In<sub>5</sub>P<sub>2</sub>As<sub>2</sub>Sb (I-4m2, No. 119) by HSE => computed bandgap energy 0.50 eV
Zn5S3Te2 (Imm2) by r²SCAN => computed bandgap energy 1.27 eV
MgPb2S3 (P3m1) by LDA => computed bandgap energy 0.87 eV
MgCrTeO6 (P312) by PBEsol+DMFT => computed bandgap energy 0.00 eV
LiTaOsSi (F-43m, No. 216) by MS2 => computed bandgap energy 0.42 eV
Ba2WO4 (I4/mmm) by sX-LDA => computed bandgap energy 0.00 eV
Mn<sub>2</sub>Co<sub>4</sub>In<sub>3</sub>Ga<sub>3</sub> (I4/mmm, No. 139) by HSE => computed bandgap energy 0.00 eV
Ga<sub>2</sub>Se<sub>5</sub> (I4/m, No. 87) by HSE => computed bandgap energy 2.34 eV
AlAs, +3% shear deformation between [001] and [110] by HSE => computed bandgap energy 1.97 eV; vs experimental value: unstrained AlAs (zincblende, F-43m): band gap 2.15 eV (300 K, indirect)
Ag<sub>2</sub>O<sub>3</sub> (Fdd2, No. 43), -2% (100) biaxial strain by HLE17 => computed bandgap energy 0.73 eV
chalcopyrite CuInSe2 (I-42d) by HSE => computed bandgap energy 0.85 eV; vs experimental value: band gap 1.02 eV (chalcopyrite)
Ca<sub>2</sub>SSe (R-3m, No. 166), -0.75% (0001) biaxial strain by r2SCANh => computed bandgap energy 3.12 eV
K4IClBr2 (I-4), +2.25% biaxial strain in the (001) plane by HSEsol => computed bandgap energy 4.97 eV
CdI2-type HfS<sub>2</sub>, at 6 gigapascals by HSE06+D3(BJ) => computed bandgap energy 1.19 eV; vs experimental value: HfS2 (P-3m1) at ambient pressure: band gap 1.9 eV
Ca<sub>2</sub>MgN<sub>2</sub> (C2/m, No. 12), +1% (001) biaxial strain by HSE => computed bandgap energy 1.13 eV
Ru3RhSn8 (P422), +1% biaxial strain in the (100) plane by mTASK => computed bandgap energy 0.00 eV
AlIn<sub>3</sub>P<sub>4</sub> (Cm, No. 8) by B3LYP => computed bandgap energy 2.23 eV; vs experimental value: AlIn3P4 (alloy, P63mc): band gap 2.05 eV (nanostructure, 300 K, cathodoluminescence)
AlPd<sub>3</sub> (R-3m, No. 166) by GGA-PBEsol => computed bandgap energy 0.00 eV
zinc-blende MgTe by HSE => computed bandgap energy 3.26 eV; vs experimental value: band gap 3.5 eV (quoted in the Experimental column of Table 1)
Sr<sub>4</sub>ZnCdP<sub>2</sub>As<sub>2</sub> (Pm, No. 6) by HSE => computed bandgap energy 0.99 eV
NiPt<sub>2</sub>Au<sub>9</sub> (C2/m, No. 12) by r²SCAN => computed bandgap energy 0.00 eV
Sn<sub>3</sub>SeS<sub>5</sub> (R3, No. 146), ε_[11-20] = -1.5%, uniaxial by GW (G0W0@r2SCAN) => computed bandgap energy 2.25 eV
W2CrS4Se2 (P3m1) by PBEsol+DMFT => computed bandgap energy 0.43 eV
NaSe (R3m, No. 160) by HSE => computed bandgap energy 1.38 eV